DFT results

A sheet of monoclinic W₂S₃Se [No. 11] (2 layers) was studied in HSE06@PBE, where its theoretical VBM–CBM gap equals 1.80 eV.
Within MACE-MPA-0 (machine-learned potential), Co3RuNi4Si4 [Pm] is found to have a K_0 of 197 GPa.
Fe_Ru in tetragonal yttrium ruthenium phosphide YRu₄P₂ [No. 136] (1 in 16) was studied in r2SCAN+rVV10, where its ΔE_sub equals 0.16 eV.
Within r²SCAN, the (100) surface of monoclinic BaMnAs₂O₈ [No. 12] (12.1 Å film) (remark: not the ground state) is found to have a mean NN distance of 1.777 angstrom, a separation of the film's two opposite outermost atomic planes of 11.66 angstrom and a minimum nearest-neighbour distance of 1.667 angstrom.
SrTiO3 [R3m] was studied in DD-r2SCANH, where its theoretical VBM–CBM gap equals 4.03 eV. Experiment gives SrTiO3 (Pm-3m) a band gap of 3.2 eV (powder, photoelectrochemical photocurrent spectrum).
Within PBEsol, the (001) surface of ReSeTe [F-43m] (5.1 Å film) is found to have an E_vac − E_F of 4.71 eV.
Within PBEsol, neutral Hᵢ in orthorhombic hafnium gallium nitride Hf₃GaN [No. 63] (30-atom cell, from the pure elements) is found to have a formation enthalpy of -0.68 eV.
Within PBEsol, Sc_Co in tetragonal intermetallic CoSn₂ [No. 140] (1 in 8) is found to have a density of states within about 0.4 eV of the Fermi energy of 0.614 states/eV per atom.
Within PET-OMat-S (machine-learned potential), LiMgCl2Br [P21/m] is found to have a shear modulus (VRH average) of 10.73 GPa, a VRH Young's modulus of 26.44 GPa, a polycrystalline Poisson's ratio ν (Hill average) of 0.232, a longitudinal wave speed c_L in a polycrystal of 3.443 km/s, a transverse acoustic velocity v_T in polycrystalline form of 2.033 km/s and a Debye temperature derived from elastic moduli of 234.8 K.
Tl_In in tetragonal intermetallic Mg₆InSn [No. 123] (1 in 8) was studied in r2SCAN+SOC (remark: doubtful), where its density of states within about 0.4 eV of the Fermi energy equals 0.422 states/eV per atom.
Within mBEEF, H_O (next to 1 Cu and 2 Mo) in CuMoO₄-III (12.5% H) (remark: not the ground state) is found to have a total spin moment per cell of 1 μ_B and a highest spin moment of any atom of 0.546 μ_B.
Within LC-ωPBE, Sr2Zr3O8 [C2/m] is found to have a cell volume per atom of 15.3 Å^3/atom.
MgY2Ni [P4/mmm] was studied in HSE06, where its K_0 equals 53 GPa.
Within HSE06, cubic BaPbFeNbO₆ [No. 216] is found to have a total magnetic moment per atom of 0.50 μB/atom.
Within LDA, Ge is found to have a polycrystalline Poisson's ratio ν (Hill average) of 0.222, a longitudinal wave speed c_L in a polycrystal of 5.056 km/s, a transverse acoustic velocity v_T in polycrystalline form of 3.023 km/s and a Debye temperature derived from elastic moduli of 352.1 K. As measured, it has a Poisson's ratio of 0.278 (cubic), a longitudinal speed of sound of 5.32 km/s, a transverse speed of sound of 3.2 km/s (cubic) and a Debye temperature of 360 K (approximate value).
The (001) surface of monoclinic scandium bismuth oxide ScBiO₄ [No. 13] (5.3 Å film) was studied in HISS, where its CBM depth below vacuum equals 5.69 eV.
Lu_Sc (site 1 of 3) in hexagonal intermetallic MgSc₅ [No. 187] (1 in 20) was studied in PET-OMat-S (machine-learned potential), where its ΔE_sub equals 0.08 eV.
The (001) surface of tetragonal intermetallic Pt₄Cu₅ [No. 139] (5.7 Å film) was studied in r2SCAN+SOC, where its E_vac − E_F equals 5.23 eV.
Within HISS, the (10-10) surface of hexagonal cesium magnesium bromide CsMgBr₃ [No. 194] (13.1 Å film) is found to have an IP of 7.02 eV.
A (001) film of niobium vanadium carbide Nb₂VC₂ (about 11 Å thick (on the ordered crystal's own axes)) was studied in r²SCAN, where its density of states within about 0.2 eV of the Fermi energy equals 0.605 states/eV per atom.
TaCo8 [I4/mmm] was studied in LDA, where its density of states within about 0.2 eV of the Fermi energy equals 1.244 states/eV per atom, its DOS spin polarization near E_F equals -56.42 % and its highest spin moment of any atom equals 1.278 μ_B.
Within r²SCAN, the (10-10) surface of hexagonal zirconium iridium arsenide ZrIrAs [No. 189] (11.4 Å film) is found to have a density of states within about 0.2 eV of the Fermi energy of 0.385 states/eV per atom.
Within r2SCAN+rVV10, Si_B in rhombohedral MnB₂GeO₆ [No. 148] (1 in 8) is found to have a ΔE_sub of 2.25 eV.
The (11-20) surface of SrNiCu2 [R3m] (6.2 Å film) was studied in PET-OMat-S (machine-learned potential), where its γ_surf equals 1.05 J/m2.
H_O (site 2 of 3) in monoclinic zirconium molybdenum oxide ZrMoO₅ [No. 15] (1 in 20) was studied in vdW-DF, where its total spin moment per cell equals 1 μ_B and its highest spin moment of any atom equals 0.723 μ_B.
S_Se (site 2 of 4) in hexagonal niobium molybdenum selenide NbMo₃Se₈ [No. 187] (1 in 24) was studied in LDA, where its density of states within about 0.4 eV of the Fermi energy equals 0.232 states/eV per atom.
Within HSE06, the (110) surface of cubic magnesium copper phosphide MgCuP [No. 216] (6.1 Å film) is found to have a CBM depth below vacuum of 3.44 eV.
A neutral As vacancy in Sc8SiAs3Te4 [R-3m] (32-atom cell) was studied in LDA, where its density of states within about 0.4 eV of the Fermi energy equals 0.479 states/eV per atom.
The (11-20) surface of trigonal La₃P₂S [No. 164] (6.3 Å film) was studied in r²SCAN, where its E_vac − E_F equals 2.75 eV.
Within r2SCAN+D3(BJ), a sheet of In3Ga3Se4Te2 [Cm] (1 layer) is found to have a m_e* of 0.19 mₑ.
Within HSE06+D3(BJ), neutral V_Hf in rhombohedral copper hafnium bromide Cu₂HfBr₆ [No. 148] (36-atom cell) is found to have a theoretical width of the largest electronic gap close to E_F of 1.580 eV, a theoretical electronic gap between occupied and empty levels of 0.128 eV, a total spin moment per cell of 4 μ_B and a highest spin moment of any atom of 0.385 μ_B.
The (100) surface of tetragonal intermetallic TaNbSn [No. 107] (12.3 Å film) was studied in HSE06, where its density of states within about 0.2 eV of the Fermi energy equals 0.402 states/eV per atom.